Computed values

PBE gives the (110) surface of L10 FePt (P4/mmm) (3.8 Å film) an average DOS within approximately ±0.2 eV of the Fermi level of 0.950 states/eV per atom, a DOS spin polarization near EF of -56.96 % and a maximum atom-resolved spin moment of 3.074 Bohr magnetons.
MACE-MPA-0 (machine-learned potential) predicts that ordered Si0.25Ge0.75 (P-4m2, #115) has a V/N of 22.4 Å^3/atom.
PBE predicts that SnPb3Te4 (Pm-3m) has a compression modulus of 39 GPa.
PET-OMAD-S (machine-learned potential) predicts that TiPtSi2 (Pmn21) has an enthalpy of formation of -0.65 eV/atom.
PBE+D3(BJ) predicts that Rb at the K position (6-fold site) in K3GaO3 (C2/m, #12) (1 in 12) has a substitution energy E_sub of 0.30 eV.
PBEsol+D3 gives InGa4AlN6 (Cm, #8) a theoretical largest gap near EF of 1.643 eV and a theoretical gap between the highest occupied and lowest unoccupied levels of 1.643 eV.
r2SCAN predicts that F at the O position in WO3 (Pm-3m, #221) (1 in 24) has a theoretical largest gap near EF of 0.850 eV and a theoretical gap between the highest occupied and lowest unoccupied levels of 0.000 eV. Measurements on undoped WO3 (phase not stated) find a band gap of 2.8 eV (orthorhombic).
HSE06 predicts that the (110) surface plane of chalcopyrite AgGaSe2 (6.3 Å film) has an EA of 4.22 eV.
rev-vdW-DF2 predicts that the (10-10) surface plane of alpha-Ta2C (P-3m1, #164) (8.0 Å film) has an average DOS within approximately ±0.2 eV of the Fermi level of 0.836 states/eV per atom.
PBE+D3(BJ) predicts that the (001) surface of α-cristobalite GeO2 (P41212) (7.2 Å film) has a theoretical energy gap of 2.31 eV. When bulk GeO2 (rutile, P42/mnm) is measured, the band gap is 4.68 eV (10 K, optical absorption).
LAK predicts that an atomically thin sheet of MoTe4Br (P-1, #2) (2 layers) has an ionization energy of 5.04 eV.
PBE predicts that BaNCSCl (P21/m, #11) has a V/N of 24.4 Å^3/atom. As measured, it has a volume of 23.32 Å³/atom (diffraction).
PBE0 gives GaP (P3m1, #156) a theoretical largest gap near EF of 2.963 eV and a theoretical gap between the highest occupied and lowest unoccupied levels of 2.963 eV. Experiment gives GaP (F-43m) a band gap of 2.2 eV (p-type).
PBEsol predicts that half-Heusler LaPtBi has a length of lattice vector a of 6.866 angstrom, a density ρ of 11.14 g/cm^3, an average nearest-neighbour interatomic distance of 2.973 angstrom and an average bond length from Bi to its 4 closest atoms of 2.973 angstrom. As measured, it has a = 6.867 Å.
HSE06@PBE gives the (110) surface plane of sinoite (Si2N2O) (4.7 Å film) a theoretical direct band gap of 4.960 eV.
PBEsol predicts that Bi at the Sn position (8-fold site) in shandite-type Co3Sn2S2 (1 in 8) has an average DOS within approximately ±0.4 eV of the Fermi level of 0.572 states/eV per atom, a DOS spin polarization near EF of 10.68 %, a M_tot per cell of 3.512 Bohr magnetons and a maximum atom-resolved spin moment of 0.309 Bohr magnetons.